Task: estimate the PBE0 result for Mg4Si3GeN8 in P1, No. 1.
Answer: calculated band gap 5.9 eV

Q: What does GGA-PBEsol give for monoclinic nickel diphosphide in C2/c, No. 15?
A: The arithmetic mean of the Voigt and Reuss shear moduli is 71.69 GPa, the E_Hill is 179.7 GPa, the Poisson's ratio (Voigt–Reuss–Hill average) is 0.253, the aggregate compressional wave velocity V_P is 6.794 km/s and the polycrystalline transverse sound velocity is 3.905 km/s.

Task: estimate the r²SCAN result for ZrAs (zirconium monoarsenide) in P63/mmc, No. 194 (initially NiAs-type).
Answer: mean density of states in a window of roughly ±0.2 eV centred on E_F 0.531 states/eV per atom, average electron speed at the Fermi level 4.644 10⁵ m/s, direction-averaged ω_p 3.801 eV, intraband plasma frequency ω_p (E ∥ ab) 3.268 eV, Drude plasma energy ħω_p along the c axis 4.689 eV and direction-averaged ρλ 16.56 10⁻¹⁶ Ω m²

Q: What does B1WC give for Mg4TeO7 in R3, No. 146 (remark: doubtful: it includes the strain energy of another functional's geometry)?
A: The mixing energy relative to MgO2 and MgTe2 in the Pa-3 structure is 260.1 meV per atom.

Task: estimate the GGA-PBEsol result for BaTiF6 (barium hexafluorotitanate) in R-3m, No. 166 (+1.2% strain applied along the [11-20] axis).
Answer: E_strain 0.433 meV per atom and uniaxial stress σ (positive in tension) 0.806 GPa

Task: estimate the HSE result for Al2S3 (aluminium sulfide) in R-3, No. 148.
Answer: calculated lowest direct bandgap 3.396 eV
Experimentally, Al2S3 (α, P61) has a band gap of 4.1 eV (300 K).

Task: estimate the SCAN+rVV10 result for zinc blende lithium fluoride.
Answer: mean atomic volume 10 Å3/atom
As measured, LiF (Fm-3m) has a volume of 8.17 Å³/atom (diffraction).

Task: estimate the HSE result for NiCu3 in Pm-3m, No. 221 (in the PtCu3 lattice).
Answer: net magnetization 0.0 μ_B/atom

Task: estimate the r²SCAN result for CaSn2Sb in P4/mmm.
Answer: formation enthalpy -0.4 eV per atom

Q: What does DFT-LDA give for Ti3Ir in Fm-3m?
A: The mean atomic volume is 15 Å3/atom.
Measurements on Ti3Ir (Pm-3n) find a volume of 15.71 Å³/atom (diffraction).

Q: What does SCAN0 give for BeZnSi2Bi4 in I-4, No. 82?
A: The calculated lowest direct bandgap is 0.756 eV.

Q: What does r²SCAN give for Ti8Fe3Ni in P422, No. 89?
A: The mean density of states in a window of roughly ±0.4 eV centred on E_F is 1.075 states/eV per atom, the arithmetic mean of the Voigt and Reuss shear moduli is 23.76 GPa, the E_Hill is 67.71 GPa, the stiffness matrix element C11 is 187.1 GPa, the stiffness matrix element C12 is 184.6 GPa and the stiffness matrix element C13 is 84.52 GPa.

Q: What does DFT-LDA give for ScCN2F in Cmcm, No. 63?
A: The mean atomic volume is 10 Å3/atom.

Task: estimate the DFT-LDA result for RhPt in Pm-3m, No. 221.
Answer: calculated band gap 0.0 eV

Q: What does HSE give for ZrRu6P4 in P-6m2, No. 187?
A: The calculated band gap is 0.0 eV.

Q: What does HSE give for HfNiRhIn in F-43m, No. 216?
A: The formation enthalpy is -0.7 eV per atom.